Simulation summary

trigonal Ni15ZnSi24 (P3m1, no. 156), single zinc impurity atom by r2SCAN (remark: with the Zn on Si) -> heat of solution of the dopant 0.43 eV, heat of solution of the dopant at saturation 0.67 eV, change of volume by one atom of the dopant 2.6 Å³, binding energy of the dopant with a vacancy 0.08 eV
orthorhombic TiPd2Cu (Pmmn, no. 59) by r2SCAN -> energy of formation -0.52 eV per atom
triclinic cadmium orthoborate (Cd3(BO3)2) (P-1, no. 2) by evGW0 from r2SCAN -> least direct gap by evGW0 4.55 eV
orthorhombic tricalcium disilicate (Ca3Si2O7) (Ima2, no. 46) by HSE06 -> computed least direct gap 6.48 eV
MgAl2SiN4 (Pmn21) by r2SCAN+U, scaled to measurement -> energy of Mn²⁺'s emission from r2SCAN+U 2.08 eV
hexagonal Hf5Ga3 (P63/mcm, no. 193) by r2SCAN -> density 11.74 g/cm³, energy above competing phases -13 meV/atom, cohesive energy 5.55 eV/atom, states at Fermi level 0.67 per eV per atom
beta-cadmium diphosphide, Al interstitial defect by the study of a defect in DD-RSH-CAM (with r2SCAN's lattice and size correction) -> defect's donor level by DD-RSH-CAM, below the conduction-band bottom 0.61 eV, defect's acceptor level by DD-RSH-CAM, above the valence-band top 1.58 eV, defect's deepest level by DD-RSH-CAM, from the nearer band edge 0.61 eV
FeB-type YCu (Pnma, no. 62) by r2SCAN -> density 5.89 g/cm³, energy above competing phases -39 meV/atom, cohesive energy 4.26 eV/atom, states at Fermi level 0.64 per eV per atom
tetragonal ordered Ge0.75Si0.25 (P-4m2, no. 115) by r2SCAN+rVV10 -> density 4.67 g/cm³, energy above competing phases 8 meV/atom, cohesive energy 4.24 eV/atom
orthorhombic LuGaN2 (Pna21, no. 33), (100) surface plane by r2SCAN -> surface energy 1.48 J/m²
tetragonal SrMg9Pt2 (I41/amd, no. 141) by r2SCAN -> volume 21.9 Å³ per atom
Ba2Ir3O8 (C2/m), (100) surface by r2SCAN+rVV10 -> surface energy 0.84 J/m²
tetragonal Nd5Ir3 (I4/mcm, no. 140) by r2SCAN -> energy of formation -0.60 eV per atom [experiment: Nd5Ir3 (P4/ncc): formation enthalpy = -478 kJ/mol, or -0.619 eV per atom (give or take 0.028, by direct synthesis calorimetry)]
orthorhombic Rb2SrBr4 (Pbam, no. 55), (110) surface plane by r2SCAN+rVV10 -> ionization potential 5.55 eV
Sr3Pd2Zn2P4 (P-3m1), (0001) surface by r2SCAN (remark: on (0001), with the saddle 0.06 eV below the gas) -> barrier to splitting gaseous H2S in r2SCAN 0.00 eV
monoclinic dialuminum trisulfide (Al2S3) (Cc, no. 9), (100) surface plane by r2SCAN -> surface energy 0.56 J/m²